DFT results

In2GaAlN4 in P3m1, (11-20)-oriented surface, film thickness 5.1 Å; TPSS; EA 4.45 eV
CuP2 in P21/c; PET-OMAD-S+D3(BJ) (machine-learned potential); atomic volume 15.0 Å³/atom; vs measured: volume 16.14 Å³/atom (diffraction)
ferroelectric orthorhombic HfO2; HSE06@PBE; calculated electronic band gap 6.18 eV; vs measured: HfO2 (monoclinic, P21/c): band gap 5.7 eV
CdMg3ZnO5 in Cm; PBE; atomic volume 13.1 Å³/atom
NbN in I41md, (110)-oriented surface, film thickness 5.1 Å; PBE; EA 2.85 eV
rhombohedral Sb in R-3m, (0001)-oriented surface, film thickness 7.4 Å; PBEsol; workfunction 4.38 eV; vs measured: Sb (rhombohedral, R-3m): work function 4.6 eV
WC-type MoC; PET-OMAD-S (machine-learned potential); atomic volume 10.2 Å³/atom
CaF2-type CoSi2, (111)-oriented surface, film thickness 6.1 Å; PBE; workfunction 5.02 eV; vs measured: CoSi2 (Fm-3m): work function 4.4 eV